Simulation summary

1. cotunnite-type tin dichloride, on the r2SCAN+rVV10 structure: an optimally tuned hybrid with spin-orbit coupling calculated minimum direct energy gap 4.86 eV; vs observed: band gap 3.9 eV
2. C15 HfV2: r2SCANh bulk elastic modulus 123 GPa; vs observed: bulk modulus 117 GPa (sound velocity)
3. Heusler Ni2HfAl (Fm-3m): OFR2 volume 13.6 Å3/atom
4. orthorhombic GeS (Pnma): DFT-r2SCAN volume 22.1 Å3/atom; vs observed: volume 20.48 Å³/atom (diffraction)
5. orthorhombic aluminium tungstate: DFT-r2SCAN formation enthalpy -2.59 eV atom⁻¹
6. Fe2MnGa (Fm-3m, #225): r2SCANh spin magnetic moment of Fe 2.98 μB, spin magnetic moment of Mn 3.90 μB
7. thenardite-type disilver sulfate: RPBE a-axis lattice constant 5.592 Å, cell length b 11.873 Å, c 15.579 Å; vs observed: a = 5.82 Å (oF56, on the paper's own axes)
8. rhombohedral diantimony tritelluride (R-3m, #166): revPBE (remark: it relaxed far from the starting structure) volume 46.0 Å3/atom; vs observed: volume 31.97 Å³/atom (302 K, diffraction)
9. EuF3 (europic fluoride) (Pnma, #62): vdW-DF-cx net magnetic moment μ 1.50 μB per atom
10. periclase (magnesium monoxide), on the r2SCAN structure: G0W0 and the Bethe-Salpeter equation, for the lowest exciton, which may be dark or indirect calculated optical gap 7.66 eV; vs observed: band gap 7.8 eV (magnesia)
11. tetragonal terbium(III) phosphate: vdW-DF3-opt2 a-axis lattice constant 6.923 Å, c 6.063 Å; vs observed: a = 6.94, c = 6.068 Å (tetragonal)
12. BaIn2O4 (P2_1/c, #14): optB88-vdW calculated minimum direct energy gap 1.30 eV; vs observed: band gap 2.8 eV (monoclinic, powder, diffuse reflectance)
13. rock-salt calcium monoselenide (Fm-3m, #225): AM05 bulk elastic modulus 50 GPa; vs observed: bulk modulus 51 GPa
14. rock-salt europium sulphide: DFT-r2SCAN elastic stiffness coefficient c33 141 GPa, elastic stiffness coefficient c44 29.9 GPa, elastic stiffness coefficient c66 29.9 GPa; vs observed: C44 27.3 GPa (NaCl type, single crystal)
15. skutterudite cobalt triarsenide: MS2 (remark: without LO-TO splitting) highest-frequency Γ mode without LO–TO splitting 331 cm^-1
16. C15 LuAl2: HSEsol a-axis lattice constant 7.693 Å; vs observed: a = 7.742 Å (powder XRD)
17. Sc3CrO6 (R-3, #148): B3LYP top Γ-point phonon frequency ν_max with the long-range dipole-dipole (LO-TO) correction 733 cm^-1
18. cubic cobaltosic oxide: DFT-r2SCAN spin magnetic moment of Co 2.34 μB; vs observed: ordered moment 3.26 μB (spinel, for Co, 4.2 K, Co2+ on tetrahedral A sites)
19. Cs3Sb2Br9 (P-3m1), on the r2SCAN+rVV10 structure: evGW0 calculated electronic band gap 3.33 eV; vs observed: optical gap 2.5 eV (layered vacancy-ordered perovskite, powder, UV-vis reflectance)
20. Ni2NbSn (Fm-3m, #225): DFT-r2SCAN a-axis lattice constant 6.150 Å; vs observed: a = 6.157 Å (experimental value quoted from Waki et al.)
21. C15 LuRh2: DFT-PBE a-axis lattice constant 7.474 Å; vs observed: a = 7.412 Å (C15 Cu2Mg type)
22. β-gallium mononitride: PBE+D3 a-axis lattice constant 4.517 Å; vs observed: a = 4.52 Å (β)
23. tetradymite-type Sb2Te2Se: DFT-PBE volume 33.0 Å3/atom; vs observed: volume 30.32 Å³/atom (302 K, diffraction)
24. chalcopyrite-type zinc germanium diphosphide: B3LYP ε_s 11.9; vs observed: static permittivity 11.48 (chalcopyrite)
25. Ti3GeC2 MAX phase: optB86b-vdW bulk elastic modulus 185 GPa; vs observed: bulk modulus 197 GPa (powder, diamond-anvil X-ray diffraction)
26. BiCu3S3 (P2_12_12_1, #19): r2SCAN0 calculated minimum direct energy gap 2.73 eV; vs observed: BiCu3S3 (P212121): smallest direct gap 1.18 eV (film, 80 K, optical absorption onset)
27. barium gadolinium niobate double perovskite (I4/m, #87): PBE+D3 formation enthalpy -3.14 eV atom⁻¹
28. CoGa3 (P4_2/mnm, #136): r2SCAN-L a-axis lattice constant 6.205 Å, c 6.435 Å; vs observed: a = 6.23, c = 6.431 Å
29. NaYTe4O10 (P42/nbc), on the r2SCAN structure: r2SCAN0 calculated minimum direct energy gap 5.54 eV
30. rock-salt lithium bromide (Fm-3m, #225), on the r2SCAN structure: DFT-HSE06 (remark: on the structure from r²SCAN) clamped-ion dielectric permittivity ε(∞) 3.24; vs observed: electronic permittivity 3.2 (table mostly at 300 K)
31. zinc-blende gallium monoarsenide (F-43m, #216): BLYP a-axis lattice constant 5.859 Å; vs observed: a = 5.65 Å (unstrained)
32. Ba5Ta4O15 (P-3m1): r2SCANh volume 14.3 Å3/atom; vs observed: volume 14.23 Å³/atom (diffraction)